First-principles data

At the PET-OMat-S (machine-learned potential) level, hexagonal HfN (P6_3/mmc) (+1% biaxial strain in the (0001) plane) shows an E_strain of 3.929 meV atom⁻¹ and a ⟨σ_∥⟩ (tension positive) of 5.322 GPa. At the PET-MAD-S 1.6 (machine-learned potential) level, rhombohedral ordered Ba0.5Ca0.5FCl (R-3m) shows a stiffness matrix element C11 of 39.91 GPa, a stiffness matrix element C12 of 37.70 GPa, a stiffness matrix element C13 of 27.14 GPa, a stiffness matrix element C33 of 29.47 GPa and a stiffness matrix element C44 of 13.66 GPa. According to DFT (PBEsol), Hf2ZrSiO8 (I-42m) (on the lattice of Hf2ZrTiO8) has a mean distance to the closest neighbouring atom of 1.895 Å and a mean bond length between the Si site and its 4 nearest neighbours of 1.681 Å. At the PBE0@PBE level, tetragonal KSbHf2O6 (I-42m) shows a computed energy band gap of 3.65 eV. At the MACE-MPA-0 (machine-learned potential) level, rhombohedral MgAlInO4 (R3m) shows a volume per atom of 11.5 Å³ per atom. At the PBE+D3(BJ) level, zinc-blende ZnS (F-43m) (+0.75% uniaxial strain along [111]) shows an E_strain of 0.434 meV atom⁻¹ and a stress along the uniaxial loading direction (positive for tension) of 0.795 GPa. At the SevenNet-l3i5 (machine-learned potential) level, orthorhombic NbIr2RuO8 (Cmm2) (+1% biaxial strain in the (001) plane) shows an E_strain of 1.626 meV atom⁻¹ and a ⟨σ_∥⟩ (tension positive) of 2.251 GPa. According to GLLB-SC, a 2D sheet of GaS has a computed min. direct gap of 4.453 eV. At the rSCAN level, Li2TaNbO6 (C2) (remark: doubtful) shows a m_h* (harmonic average over directions) of 1.465 m_0. According to DFT (PBEsol), monoclinic ordered PtNiGe0.5Si1.5 (Pm) has a mean bond length between the Pt site and its 10 nearest neighbours of 2.636 Å. At the PBE+U level, monoclinic MnNaO2 (P2/c) shows a maximum local spin moment of 3.781 μB. As measured, MnNaO2 (C2/m) has an ordered moment of 2.92 μB (for Mn, neutron powder diffraction). According to DFT (PBEsol), a sheet of Hf2TiS6 (-0.5% biaxial strain in its plane) has a computed min. direct gap of 0.479 eV. At the DFT (PBE) level, trigonal ordered Mg0.5Cd0.5Co2O3 (P3m1) shows a maximum local spin moment of 2.546 μB. According to SCAN, M'-TaYO4 (P2/c) (remark: doubtful: it includes the strain energy of another functional's geometry) has an energy relative to the P-4m2 phase of -250.1 meV atom⁻¹. At the HSEsol level, trigonal Ga2AlIn3P3As3 (P31m) (+1% biaxial strain in the (0001) plane) shows a computed energy band gap of 0.55 eV. At the r²SCAN+rVV10 level, cubic AlPdLi2 (F-43m) shows a lowest Γ-point phonon frequency excluding acoustic modes (imaginary reported as negative) of 202.0 cm⁻¹.